crystal  symmetry  system  functional  remark  result  lab value
ordered In₀.₅Al₀.₅P₀.₅As₀.₅  R3m  -  AM05  doubtful: it includes the strain energy of another functional's geometry  formation energy per atom -0.3 eV per atom  -
Zn6WTeN8  Pm  -1.2% uniaxial strain along [001]  GGA-PBEsol  -  mean atomic volume 12 Å^3/atom  -
Ba₃Si₂ (barium silicide)  P4₃2₁2  -  SevenNet-l3i5 (machine-learned potential)  -  arithmetic mean of the Voigt and Reuss shear moduli 8.53 GPa; Hill Young's modulus E_H 23.04 GPa; elastic modulus C11 37.92 GPa; elastic modulus C12 16.09 GPa; elastic modulus C13 21.05 GPa; elastic modulus C33 39.63 GPa  -
V2CN  P-3m1  +2% uniaxial strain along [0001], other dimensions held  GGA-PBEsol  -  near-Fermi-level density of states (DOS, window half-width ≈ 0.2 eV) 0.857 states/eV per atom; spin polarization P close to the Fermi level -7.05 %; largest on-site spin moment 0.203 μ_B; strain energy 8.003 meV/atom; uniaxial stress σ (positive in tension) 14.35 GPa  -
ordered Hf₀.₂₅Zr₀.₇₅Se₂  P4/mmm  at 5 GPa  GGA-PBEsol  -  mean atomic volume 22 Å^3/atom  -
Co3Ni2Si10  C2/m  -4.5% biaxial strain in the (001) plane  PET-OMat-S (machine-learned potential)  -  strain energy 40.30 meV/atom; mean in-plane stress (negative in compression) -11.96 GPa  -
WS₃ (tungsten(VI) sulfide)  P4/nmm  -  GGA-PBEsol  -  density ρ 4.013 g/cc; nearest-neighbor distance averaged over all atoms 2.210 angstrom; lattice parameter a 6.294 angstrom; unit cell dimension c 5.850 angstrom; minimum pair distance r_min around W sites 2.117 angstrom  -
HfZrGe2O8  I-4  +0.75% biaxial strain in the (001) plane  GGA-PBEsol  -  mean atomic volume 10 Å^3/atom  -
ordered Sn₀.₂₅Si₀.₇₅  P3m1  +0.8% biaxial strain in the (0001) plane  GGA-PBE  -  lattice parameter a 4.088 angstrom; unit cell dimension c 6.711 angstrom; density ρ 3.471 g/cc; nearest-neighbor distance averaged over all atoms 2.445 angstrom; minimum distance from Si to its nearest neighbors 2.378 angstrom; distance from Si to its farthest first-shell neighbor 2.630 angstrom  -
TiTa₂Co₉ intermetallic  P4/mmm  at 7.5 GPa  LAK  -  near-Fermi-level density of states (DOS, window half-width ≈ 0.4 eV) 0.720 states/eV per atom  -
Cu₂ZnTiS₄ (copper zinc titanium sulfide)  I-42m  -  GGA-PBEsol  -  theoretical band-gap energy 0.6 eV  -
α-lanthanum carbide  -  -  MACE-MPA-0 (machine-learned potential)  -  mean atomic volume 17 Å^3/atom  volume = 16.95 Å³/atom (diffraction)
AsCo₆Gd₆P₁₆  I-43m  -  PBE+U  -  lattice parameter a 10.01 angstrom  -
wurtzite indium monoarsenide  P6₃mc  -  PET-OMat-S+D3(BJ) (machine-learned potential)  without LO-TO splitting  top zone-centre optical mode 209 cm-1  InAs (P63mc): highest zone-centre phonon = 217.2 cm⁻¹ (nanostructure, 78 K, Raman scattering)
Sc₂In intermetallic  P6₃/mmc  -  GGA-PBEsol  -  near-Fermi-level density of states (DOS, window half-width ≈ 0.2 eV) 1.468 states/eV per atom  -
Ge₂SbScTe₅  P3m1  -  GLLB-SC  -  theoretical band-gap energy 0.7 eV  -